First-principles data

At the DFT (PBEsol) level, AgLiTa2S6 (Cmmm) shows a volume of 19.4 Å³/atom.

As measured, unstrained CoSi2 (Fm-3m) has a volume of 12.87 Å³/atom (diffraction). According to DFT (PBEsol), fluorite-type CoSi2 (Fm-3m) (-1.5% equibiaxial strain in (001)) has a volume of 12.5 Å³/atom.

According to AM05, Pb2HfZrO6 (R3m) has a volume of 14.4 Å³/atom.

According to DFT (PBEsol), Nb6CN2 (P-3m1) (-2% equibiaxial strain in (0001)) has a volume of 13.2 Å³/atom.

According to PET-OMat-S+D3(BJ) (machine-learned potential), Sn5ZnO6 (Pmm2) (uniaxially strained by +1% along [010]) has a volume of 17.2 Å³/atom.

At the DFT (PBE) level, GaSb (P4/mmm) shows a volume of 24.4 Å³/atom.

According to Stillinger-Weber (force field), Cd4Zn2S5Te (P3m1) (under 1 GPa) has a volume of 24.2 Å³/atom.

At the DFT (PBEsol) level, CuInSn2O6 (Amm2) shows a volume of 13.5 Å³/atom.